First-principles data

When the (11-20) surface of GaAl3P3As [P3m1] (5.8 Å film) is calculated with LDA, the calculated E_g^dir is 1.180 eV.
When ilmenite-type ZnSiO3 [R-3] is calculated with r2SCAN+D3(BJ)-ATM, the calculated E_g^dir is 4.924 eV.
We ran r2SCAN+D3(BJ) on a two-dimensional crystal of Ga2SeTe [Pnma] (1 layer) and found that its calculated E_g^dir is 2.055 eV. As measured, GaTe0.5Se0.5 (alloy, monoclinic, C2/m) has a band gap of 1.8 eV (nanostructure, photoluminescence).
We ran HSE06 on a (111)-oriented surface of cesium cerium iodide Cs2CeI6 [Fm-3m] (20.3 Å film) and found that its calculated E_g^dir is 1.922 eV.
We ran HSE06 on a (11-20)-oriented surface of strontium indium nitride SrIn2N2 [P6_3/mmc] (7.0 Å film) and found that its calculated E_g^dir is 0.999 eV.
When the (11-20) surface of CsAcS2 [R-3m] (8.9 Å film) is calculated with HSE06, the calculated E_g^dir is 3.199 eV.
When Mg3MoN4 [C2/m] is calculated with TASK, the calculated E_g^dir is 3.021 eV.
We ran GLLB-SC on a two-dimensional crystal of SSeW [Pm] (1 layer) and found that its calculated E_g^dir is 2.244 eV. In the lab, SSeW (alloy, P63/mmc) shows an optical gap of 1.77 eV (1 layer, micro-photoluminescence peak).
We ran sX-LDA on a (010)-oriented AgInSeTe surface [Cc] (4.4 Å film) and found that its calculated E_g^dir is 2.265 eV.
When PbTe (lead telluride) [P6_3/mmc] is calculated with HSE06, the calculated E_g^dir is 0.524 eV. Measurements on PbTe (rocksalt, Fm-3m) find a smallest direct gap of 0.32 eV (300 K, direct).
When the rubidium platinum telluride Rb2PtTe2 [Immm] is calculated with BEEF-vdW, the calculated E_g^dir is 1.425 eV.
When a (100)-oriented S5TeZn6 surface [C2] (17.4 Å film) is calculated with vdW-DF3-opt2, the calculated E_g^dir is 1.625 eV.